Q: What does DFT (PBE) give for CoAs6Te2 (P-62m)?
A: The calculated electronic band gap is 0.0 eV.

Task: estimate the HSE06@PBE result for Cs2Pt3S2Se2 (Fmm2) ((001) in-plane biaxial strain of +1%).
Answer: calculated electronic band gap 2.4 eV

Task: estimate the HSEsol result for SnPbSe2 (R-3m) (-3.6% biaxial strain in the (10-10) plane, other dimensions held).
Answer: calculated electronic band gap 0.0 eV

Task: estimate the DFT (PBEsol) result for In3GaN3As (P3m1) (ε_biax = +2% in the (11-20) plane, all other strains zero).
Answer: calculated electronic band gap 0.0 eV

Q: What does HSE06@PBE give for 3R-MoS2 (R3m)?
A: The calculated electronic band gap is 1.3 eV.

Task: estimate the GFN1-xTB (tight binding) result for WMoS2Se2 (P-6m2) (remark: doubtful: it relaxed to a cell whose proportions differ from the given one's by over 8%).
Answer: calculated electronic band gap 0.5 eV
Experiment gives WMoS2Se2 (alloy, P63/mmc) an optical gap of 1.74 eV (nanostructure, UV-Vis absorbance).

Q: What does DFT (r2SCAN) give for BaMnSb2 (I4/mmm) (at 8 GPa)?
A: The calculated electronic band gap is 0.0 eV.

Q: What does hybrid DFT (HSE06) give for Pb4SnS5 (I4/mmm)?
A: The calculated electronic band gap is 0.4 eV.
In the lab, Pb0.8Sn0.2S (alloy, Pnma) shows a band gap of 1.22 eV (295 K, diffuse reflectance).

Task: estimate the revTPSS result for TaNb2B2 (P4/mbm) ((001) in-plane biaxial strain of +3%).
Answer: calculated electronic band gap 0.0 eV

Q: What does GW (G0W0 from PBEsol) give for KNbO3 (Pm-3m) (+1.5% biaxial strain in the (001) plane)?
A: The calculated electronic band gap is 2.5 eV.

Q: What does HSE06@PBE give for PbGeSSe (Pmc21)?
A: The calculated electronic band gap is 1.2 eV.

Task: estimate the DFT (PBE) result for PtNiSi2 (Pmc21) (pressurized to 10 GPa).
Answer: calculated electronic band gap 0.0 eV